Computed values

1. 2H-NbSe₂, +1% biaxial strain in the (0001) plane, other dimensions held: PBE+D3(BJ) DOS near EF (about ±0.2 eV) 0.893 states/eV per atom, total energy per atom referenced to zero strain 2.240 meV atom⁻¹, mean in-plane normal stress in the tension-positive convention 1.956 GPa
2. Pt2Sn (P63/mmc), at 20 GPa: WC DOS near EF (about ±0.2 eV) 0.394 states/eV per atom
3. ordered W₀.₅Mo₀.₅N (Imm2, #44), -0.8% biaxial strain in the (010) plane: PBEsol DOS near EF (about ±0.2 eV) 0.422 states/eV per atom, total energy per atom referenced to zero strain 3.133 meV atom⁻¹, mean in-plane normal stress in the tension-positive convention -6.137 GPa
4. NbZrN2 (P4/mmm), on the lattice of HfZrN2: PBEsol (remark: doubtful: the k-mesh, or the interpolation on it, may be too coarse) DOS near EF (about ±0.2 eV) 0.470 states/eV per atom, average electron speed at the Fermi level 7.865 10⁵ m/s
5. delta-AuSn (P6₃/mmc, #194): PBE+D3(BJ) DOS near EF (about ±0.2 eV) 0.323 states/eV per atom, average electron speed at the Fermi level 11.37 10⁵ m/s, GH 22.11 GPa, isotropic Young's modulus in the Voigt–Reuss–Hill (VRH) scheme 61.00 GPa, elastic constant C11 102.8 GPa, elastic constant C12 79.26 GPa; vs lab value: Young's modulus 71 GPa (resonance)
6. WReO₆ (P4/mmm, #123): SCAN DOS near EF (about ±0.2 eV) 0.161 states/eV per atom
7. NbW2S3Se3, sheet: PBEsol DOS near EF (about ±0.2 eV) 0.454 states/eV per atom
8. Cu6Ir3Pt (P-6m2), at 2 GPa: PBE+D3(BJ)-ATM DOS near EF (about ±0.2 eV) 0.947 states/eV per atom
9. GeGa2Te4 (R-3m), +1.6% biaxial strain in the (0001) plane: rev-vdW-DF2 DOS near EF (about ±0.2 eV) 0.441 states/eV per atom, mean in-plane normal stress in the tension-positive convention 1.015 GPa
10. AgInCuSn (Pm, #6): LDA DOS near EF (about ±0.2 eV) 0.332 states/eV per atom
11. NiAs-type CrTe, -1.2% biaxial strain in the (11-20) plane: PBEsol DOS near EF (about ±0.2 eV) 0.718 states/eV per atom, degree of spin polarisation around EF 38.05 %, maximum site-projected spin moment 2.920 μB, total energy per atom referenced to zero strain 1.874 meV atom⁻¹, mean in-plane normal stress in the tension-positive convention -0.811 GPa; vs lab value: unstrained CrTe (NiAs type, P63/mmc): ordered moment 2.45 μB (for Cr)
12. IrCo₃ (R3̄m, #166): PW91 DOS near EF (about ±0.2 eV) 1.344 states/eV per atom, average electron speed at the Fermi level 2.771 10⁵ m/s, degree of spin polarisation around EF -35.23 %, maximum site-projected spin moment 1.785 μB